Q: What does DFT-r2SCAN give for a (10-11)-oriented Mg2SrN2 surface [P-3m1, No. 164]?
A: The surface energy γ is 0.84 J/m².

Task: estimate the PBEsol+DMFT at 600 K with a fixed double counting result for CrV5 [Cmmm, No. 65].
Answer: magnetic-ion character at the poorer band edge in DMFT, set to 0 if gapless or if a wide band determines the gap 0.00 %

Q: What does r²SCAN+rVV10, without spin-orbit coupling, at 300 K give for wurtzite LiBr [P63mc, No. 186]?
A: The conduction-band density of states effective mass is 0.41 m_e and the density of states effective mass of holes mdh is 2.45 m_e.

Task: estimate the DFT-r2SCAN result for a (111)-oriented RhZr5 surface [Cmcm, No. 63].
Answer: surface energy γ 1.81 J/m²

Task: estimate the DFT-r2SCAN result for Pd3MgP2 [C2/m, No. 12].
Answer: formation energy per atom -0.54 eV atom⁻¹

Q: What does PBEsol+DMFT at 600 K with a fixed double counting, paramagnetic give for Al4CoLa [Cmcm, No. 63] (double counting: fixed, bands: pbesol, kelvin: 600)?
A: The paramagnetic DMFT band gap is 0.0 eV, the DMFT quasiparticle mass enhancement m*/mb is 1.13, the DMFT-calculated electronic heat capacity coefficient per f.u. is 6.4 mJ/(mol K²), the maximum single-axis long-lived local moment of the paramagnetic phase from DMFT is 0.09 μB and the highest DMFT-calculated instantaneous local moment along the quantization axis is 1.33 μB.

Task: estimate the r²SCAN+U result for gamma-Ni2SiO4.
Answer: largest atom-resolved magnetic moment 1.70 μB, Js 0.00 T and energy of the lowest non-ferromagnetic order relative to the ferromagnetic state -2 meV per magnetic atom
Experiment gives Ni2SiO4 (Pnma) an ordered moment of 2.03 μB (for Ni, 2 K, neutron powder diffraction).

Task: estimate the DFT-r2SCAN result for alpha-NaFeO2-type BiKS2.
Answer: ΔE (chalcopyrite − this phase) 208 meV/atom

Task: estimate the PBE0 result for Sr5B3O9Cl [C2221, No. 20].
Answer: theoretical minimum direct band gap 6.48 eV, calculated density 4.077 g/cm³ and energy relative to the most stable decomposition products 4 meV/atom

Q: What does DFT-PBEsol give for MgCoGa2 [P21/c]?
A: The cell volume per atom is 14.8 Å³/atom.

Q: What does r²SCAN, quasi-harmonic to first order give for Al2Li3 [R-3m, No. 166]?
A: The mean linear thermal expansion coefficient at room temperature from r2SCAN is 25.4 ×10⁻⁶ K⁻¹, the r2SCAN-calculated mean Grüneisen constant at room temperature is 1.28, the constant-volume thermal pressure coefficient at room temperature from the r2SCAN functional is 2.81 MPa/K, the αa (300 K, r2SCAN) is 21.5 ×10⁻⁶ K⁻¹, the r2SCAN lattice thermal expansion coefficient (1/b)(db/dT) at room temperature is 21.5 ×10⁻⁶ K⁻¹ and the thermal expansion coefficient along the c axis at room temperature calculated with r2SCAN is 33.2 ×10⁻⁶ K⁻¹.

Task: estimate the DFT-HSE06 result for VMg4O5 [I4/m, No. 87].
Answer: largest atom-resolved magnetic moment 2.20 μB, Js 0.00 T and energy of the lowest non-ferromagnetic order relative to the ferromagnetic state -41 meV per magnetic atom

Task: estimate the diffusion Monte Carlo on cohesion (with LDA's fixed nodes, against r²SCAN+rVV10) result for SrH4P2O4 [C2/c, No. 15].
Answer: DMC correction to the cohesive energy -0.04 eV atom⁻¹

Q: What does DFT-r2SCAN give for NaY(PO4)F [C2/m]?
A: The calculated density is 3.90 g/cm³, the energy relative to the most stable decomposition products is 2 meV/atom and the cohesive energy of the solid is 5.81 eV atom⁻¹.

Task: estimate the r²SCAN+rVV10 result for a (010)-oriented TlSeS surface [C2, No. 5] (remark: perhaps lowered by a distortion).
Answer: surface energy γ 0.32 J/m²

Task: estimate the DFT-r2SCAN result for Zr2Hf2O [P-3, No. 147].
Answer: bulk modulus B 137 GPa

Task: estimate the DFT-PBEsol result for AlTa6Sb [Pm-3, No. 200].
Answer: bulk modulus B 195 GPa

Q: What does DFT-r2SCAN give for SnGaAgSe4 [I-4, No. 82]?
A: The net spin moment is 0.00 Bohr magnetons per atom.

Q: What does DFT-r2SCAN give for Ca2AlVO5 [Ima2]?
A: The bulk modulus B is 146 GPa.

Task: estimate the DFT-r2SCAN result for ScBC [Cmcm, No. 63].
Answer: cell volume per atom 10.8 Å³/atom

Task: estimate the DFT-r2SCAN result for SnZn2Se4 [I-4, No. 82].
Answer: net spin moment 0.00 Bohr magnetons per atom

Task: estimate the DFT-r2SCAN result for the (221) surface of TaTc [Pm-3m].
Answer: surface energy γ 3.52 J/m²

Q: What does DFT-PBEsol give for Ni2Mg2H5 [P4/mmm, No. 123]?
A: The G-modulus is 31 GPa and the Young's modulus of elasticity is 85 GPa.

Task: estimate the diffusion Monte Carlo on cohesion (with LDA's fixed nodes) result for AlSe [R3m, No. 160].
Answer: DMC cohesive energy 3.92 eV atom⁻¹